## HgLu in Pm-3m, on the lattice of LuAu
r²SCAN+SOC results
density of states within about 0.2 eV of the Fermi energy: 0.540 states/eV per atom
Fermi-surface average of vF: 6.008 10⁵ m/s

## rutile SnO2 in P42/mnm, started as Pnnm
DFT-PBEsol results
volume per atom: 12.2 Å^3/atom
experimental value: volume = 11.97 Å³/atom (diffraction)

## Al2PtLi in Fm-3m
DFT (LDA) results
remark: without LO-TO splitting
highest phonon wavenumber at q = 0 (without LO–TO splitting): 432 cm-1

## ScHfN2 in P4/mmm, 1 + 1 superlattice
DFT-r2SCAN results
theoretical band gap Eg: 0.00 eV